{"compound": "SnSSe", "space_group": "Cc", "system": "+1.6% uniaxial strain along [010], other dimensions held", "method": "PBEsol", "mean electron effective mass [m_e]": 0.23}
{"compound": "B1 potassium chloride", "method": "PET-OMat-S (machine-learned potential)", "longitudinal speed of sound in a polycrystal [km/s]": 3.990, "transverse speed of sound in a polycrystal [km/s]": 2.223, "elastic Debye temperature [K]": 230.8, "experimental value": "longitudinal speed of sound 4.11 km/s (sylvite, polycrystal, pore-free evaporite rock, mean value), transverse speed of sound 2.182 km/s (rock salt, 298 K, Hill average from single-crystal elastic constants, ultrasonic pulse), Debye temperature 240 K (from elastic constants)"}
{"compound": "ordered MoSSe0.5Te0.5", "space_group": "P3m1", "method": "rVV10", "lowest optical phonon at the zone centre (negative if imaginary) [cm⁻¹]": 15.35}
{"compound": "Nb2Cd3As4", "space_group": "P-43m", "method": "r2SCAN", "lattice constant a [Å]": 6.022, "density [g/cm³]": 6.256, "mean distance to the nearest neighbour [Å]": 2.584}
{"compound": "LaAgSeTe", "space_group": "R3m", "method": "HSE06@PBE", "remark": "doubtful: the cell's symmetry or starting geometry may have kept it from a lower structure", "calculated smallest direct gap [eV]": 2.554}
{"compound": "ordered NbAs0.25P0.75", "space_group": "C2", "system": "+1.6% biaxial strain parallel to (001)", "method": "PBEsol", "volume [Å³/atom]": 16.3}
{"compound": "rutile hafnium oxide", "method": "PBEsol", "static dielectric constant": 26.1, "experimental value": "HfO2 (phase not stated): static permittivity 25 (bulk value)"}
{"compound": "SrNi2Ge2", "space_group": "I4/mmm", "system": "at 6 GPa", "method": "PBE", "volume [Å³/atom]": 17.0}
{"compound": "InGa3S4", "space_group": "P3m1", "method": "r2SCAN+rVV10", "hole mass (harmonic mean over directions) [m_e]": 0.451}
{"compound": "inverse spinel magnesium gallate", "space_group": "Imma", "system": "-1.6% strain applied along the [010] axis", "method": "r2SCAN", "calculated smallest direct gap [eV]": 3.516}
{"compound": "ordered Mg0.75Cd0.25", "space_group": "Pm-3m", "method": "PBE+U", "elastic constant C44 [GPa]": 20.04, "Poisson's ratio (Hill average)": 0.327, "longitudinal speed of sound in a polycrystal [km/s]": 4.140, "transverse speed of sound in a polycrystal [km/s]": 2.100, "elastic Debye temperature [K]": 249.6, "experimental value": "Mg0.75Cd0.25 (P63/mmc): Debye temperature 290 K (measured at about half the Debye temperature)"}
{"compound": "Li2Be2CSe", "space_group": "P4mm", "system": "on the lattice of Li2Be2CTe", "method": "PBE+D3", "calculated smallest direct gap [eV]": 1.425}
{"compound": "VNbAs2Cl2", "space_group": "P2/m", "system": "+3% biaxial strain parallel to (010), zero out-of-plane strain", "method": "PBEsol", "remark": "doubtful: the average over energy may be far from the value at the Fermi level itself, and can even change the other way", "density of states within about 0.4 eV of the Fermi level [states/eV per atom]": 0.456}
{"compound": "ordered Zr0.5Ti0.5Si", "space_group": "Pmmm", "method": "MACE-MPA-0 (machine-learned potential)", "shear modulus (Hill average) [GPa]": 40.44, "Young's modulus (Hill average) [GPa]": 108.7, "Poisson's ratio (Hill average)": 0.343, "longitudinal speed of sound in a polycrystal [km/s]": 5.883, "transverse speed of sound in a polycrystal [km/s]": 2.873, "elastic Debye temperature [K]": 377.1}
{"compound": "FeCoNi2B4", "space_group": "Pm", "method": "SevenNet-l3i5 (machine-learned potential)", "formation energy [eV/atom]": -0.32}
{"compound": "InBiGaAlSb4", "space_group": "Aem2", "system": "-3% biaxial strain parallel to (100)", "method": "PET-OMat-S (machine-learned potential)", "energy relative to the unstrained cell [meV/atom]": 7.961, "mean in-plane stress, positive in tension [GPa]": -1.054}
{"compound": "AgH2OCl", "space_group": "Cmcm", "method": "PBE", "calculated band gap [eV]": 1.77}
{"compound": "tetragonal barium titanate", "system": "+1.5% biaxial strain parallel to (100)", "method": "PBEsol", "volume [Å³/atom]": 12.9, "experimental value": "unstrained BaTiO3 (P4mm): volume 12.81 Å³/atom (298 K, diffraction)"}
{"compound": "Pt2AgCu5", "space_group": "Cmmm", "method": "PBEsol", "lattice constant a [Å]": 7.231, "lattice constant b [Å]": 7.587, "lattice constant c [Å]": 3.788, "density [g/cm³]": 13.04, "mean distance to the nearest neighbour [Å]": 2.588, "shortest distance from Ag to its first shell of neighbours [Å]": 2.617}
{"compound": "Al3B3N4As2", "space_group": "P3m1", "method": "rev-vdW-DF2", "volume [Å³/atom]": 13.9}
{"compound": "ordered HfSn0.75Ge0.25", "space_group": "P-43m", "method": "r2SCAN", "formation energy [eV/atom]": 0.59}
{"compound": "VWCr2N2", "space_group": "P4mm", "method": "PBE", "remark": "doubtful", "density of states within about 0.2 eV of the Fermi level [states/eV per atom]": 0.471}
{"compound": "Zr2NO", "space_group": "R-3m", "system": "at 2.5 GPa", "method": "PBEsol", "calculated band gap [eV]": 0.00}
{"compound": "SrAl2SnO6", "space_group": "R32", "method": "PBEsol", "volume [Å³/atom]": 10.5}